DFT results

- Zr₄C₂NO (R3̄m): SevenNet-l3i5 (machine-learned potential) G_VRH 94.64 GPa, VRH-averaged elastic modulus E 247.4 GPa, c11 352.6 GPa, c12 151.1 GPa, c13 145.8 GPa, c33 331.4 GPa
- Sc₅Ag₄In (P4/mmm): SevenNet-l3i5 (machine-learned potential) min. optical phonon freq. at Γ (imag. as negative) 39.78 cm-1
- Pd₃Au₂Ga₂ (C2/m), -2% uniaxial strain along [001]: HSE (remark: doubtful: the cells may differ in a second way, such as a distortion that only some of them made, so their differences needn't come from the stated change) average volume per atom 16.0 Å^3/atom
- C14H14N4O6 (P-1), at 2 GPa: HSE06+D3 lattice parameter a 3.522 Å, lattice parameter b 7.322 Å, lattice parameter c 12.21 Å, density 1.785 g/cm³, mean distance to the closest neighbouring atom 1.132 Å, shortest N–X distance (X in the first shell) 1.017 Å [experimental value: C14H14N4O6 (P-1): a = 3.671, b = 7.603, c = 12.478 Å (single crystal, 100 K, single-crystal X-ray diffraction, on the paper's own axes)]
- TlZn₂I₅ (C2): GGA-PBEsol ΔEf -0.72 eV per atom
- PtCu₆ (Fmmm): GGA-PBEsol average DOS within approximately ±0.2 eV of the Fermi level 0.323 states/eV per atom
- Ag₃AlS₄ (Fmm2): GGA-PBEsol average volume per atom 21.3 Å^3/atom
- PtTa₂Te₆ (C2/m), at 1 GPa: r2SCAN+D3(BJ) lattice parameter a 17.09 Å, lattice parameter b 3.612 Å, lattice parameter c 7.994 Å, density 9.228 g/cm³, mean distance to the closest neighbouring atom 2.716 Å, shortest Te–X distance (X in the first shell) 2.661 Å